Simulation summary

- monoclinic ZrO2: PBE0@PBE computed width of the largest electronic gap close to EF 6.282 eV, computed gap between the highest occupied and lowest unoccupied levels 6.282 eV [measured: band gap 5.5 eV]
- BiRuO3 (space group R3c), bismuth-site magnesium, 1 out of 6: PBE near-Fermi-level density of states (DOS, window half-width ≈ 0.4 eV) 0.690 states/eV per atom